Computed values

BiPbF6 (space group Fm-3m) | DFT (r2SCAN) | net magnetic moment μ: 0.00 Bohr magnetons per atom
Fe3Ge4As3 (space group Im-3m) | DFT (r2SCAN) | D_calc: 7.84 g/cm3 | energy relative to competing phases: 164 meV/atom | E_coh: 3.72 eV atom⁻¹
AlNiO2 (space group R-3m) | r2SCAN+U (remark: the magnetic order is undecided) | net magnetic moment μ: 0.25 Bohr magnetons per atom
Na5Cr3F14 (space group P21/c) | r2SCAN+U | average volume per atom: 12.3 Å^3/atom [experiment: volume 12.55 Å³/atom (293 K, diffraction)]
BaB2Se4 (space group I4/m) | DFT (r2SCAN) | shear modulus G: 9 GPa | modulus of elasticity in tension: 23 GPa
PdZrP (space group P63/mmc) | DFT (r2SCAN) | net magnetic moment μ: 0.00 Bohr magnetons per atom
BeLaSi (space group I41md) | DFT (r2SCAN) | highest magnetic moment on any atom: 0.16 μB | volume magnetization μ0M: 0.13 T | Fermi-level spin polarization magnitude: 42 % | ferromagnetic stabilization energy relative to the lowest competing magnetic order: 56 meV per magnetic atom
Sn3FeMn2 (space group Cmmm) | DFT (PBE) | average volume per atom: 18.4 Å^3/atom
Cd2Li (space group I4/mmm) | DFT (r2SCAN) | average volume per atom: 18.9 Å^3/atom
Fr2GeH6 (space group P63mc) | DFT (r2SCAN) | average volume per atom: 22.8 Å^3/atom
IrZrSb (space group Pnma) | r2SCAN+rVV10 | average volume per atom: 19.0 Å^3/atom
Ru2TbSi2 (space group I4/mmm) | DFT (PBE) | D_calc: 8.25 g/cm3 | energy relative to competing phases: -153 meV/atom | D(EF): 0.48 per eV per atom
CsAsF6 (space group R-3m) | hybrid DFT (HSE06) | calculated electronic band gap: 8.24 eV
vivianite (Fe3(PO4)2·8H2O) | r2SCAN+U+rVV10 | energy gain ΔE of the spin-spiral (SS) state vs. the lowest collinear state: 0.0 meV per magnetic atom | relative reduction in the energy cost of a spin twist due to competing magnetic couplings: 100 % | deviation from collinearity of the nearest mutually rotated spins in the spin spiral: 0.00 degrees | turn angle per unit length of the magnetic spiral: 0 ° per nm
RuK2SbO6 (space group R-3), transition: Néel | r2SCAN linear response, Monte Carlo | AFM transition temperature T_N from linear-response Jij: 408 K
CuCsF5 (space group Cc) | DFT (r2SCAN) | D_calc: 4.03 g/cm3 | energy relative to competing phases: 3 meV/atom | E_coh: 3.18 eV atom⁻¹
AcNaS2 (space group I41/amd) | r2SCAN+rVV10 | D_calc: 4.79 g/cm3 | energy relative to competing phases: -12 meV/atom | E_coh: 4.89 eV atom⁻¹
AlRbGe3O8 (space group P42/m) | r2SCAN+rVV10 | D_calc: 5.57 g/cm3 | energy relative to competing phases: -21 meV/atom | E_coh: 5.29 eV atom⁻¹
LuIn (space group P4/mmm) | DFT (r2SCAN) | average volume per atom: 24.5 Å^3/atom
Tc2CoCdO6 (space group R3) | r2SCAN+U | D_calc: 6.63 g/cm3 | energy relative to competing phases: 39 meV/atom
ordered Rb0.5Li0.5I (space group I-42d) | hybrid DFT (HSE06) | calculated direct band gap: 4.37 eV
Zn2RbSb2 (space group I4/mmm) | DFT (PBE) | average volume per atom: 29.8 Å^3/atom
SrCrSi2O6 (space group C2/c) | DFT (r2SCAN) | highest magnetic moment on any atom: 3.13 μB | volume magnetization μ0M: 0.00 T | ferromagnetic stabilization energy relative to the lowest competing magnetic order: -17 meV per magnetic atom
NiMnY (space group C2/m) | DFT (r2SCAN) | calculated electronic band gap: 0.00 eV
CeRe4B4 (space group P42/n) | DFT (PBE) | calculated electronic band gap: 0.00 eV
PtLaSb (space group R3m) | DFT (r2SCAN) | D_calc: 9.29 g/cm3 | energy relative to competing phases: 38 meV/atom | E_coh: 5.35 eV atom⁻¹ | D(EF): 0.02 per eV per atom
RbHg2Br5 (space group P21/m) | r2SCAN+rVV10 | calculated direct band gap: 2.36 eV
OsThBr (space group P4/nmm) | r2SCAN+rVV10 | D_calc: 11.04 g/cm3 | E_coh: 6.25 eV atom⁻¹ | D(EF): 0.526 per eV per atom
MoN2 (space group Fd-3m) | DFT (r2SCAN) | enthalpy of formation: -0.12 eV atom⁻¹
Cd3Cs2S4 (space group Ibam) | DFT (r2SCAN) | average volume per atom: 29.9 Å^3/atom
Zr2NiS4 (space group P-3m1) | r2SCAN+rVV10 | enthalpy of formation: -1.57 eV atom⁻¹
Mn4As2N (space group I4/mmm) | the learned potential PET-OMATPES, at its own relaxed structure and not DFT's | volume after relaxation with a machine learning potential: 15.10 Å^3/atom | ML-potential energy of formation for structures optimised with the same potential: -0.440 eV atom⁻¹ | formation energy with respect to competing phases, with relaxations and energies from the same ML interatomic potential: 60 meV/atom